DFT results

Within G0W0 with spin-orbit coupling, montroydite (HgO) [Pnma] is found to have a calculated E_gap of 2.42 eV. Measurements on it find a band gap of 2.19 eV (powder, photoconductivity).